{"formula": "calcite-type GaBO3", "expt.": "volume 8.53 Å³/atom (100 K, diffraction)", "xc": "r²SCAN+D4", "mean atomic volume [Å^3/atom]": 8.5}